B1 MgO; GGA-PBEsol; bulk modulus B0: 158 GPa [experiment: bulk modulus 160 GPa (NaCl-type cubic, powder, 300 K, synchrotron XRD in diamond-anvil cell)]
CuPtAl3 in P2/c, monoclinic, 2 + 2 superlattice; MACE-MPA-0 (machine-learned potential); bulk modulus B0: 132 GPa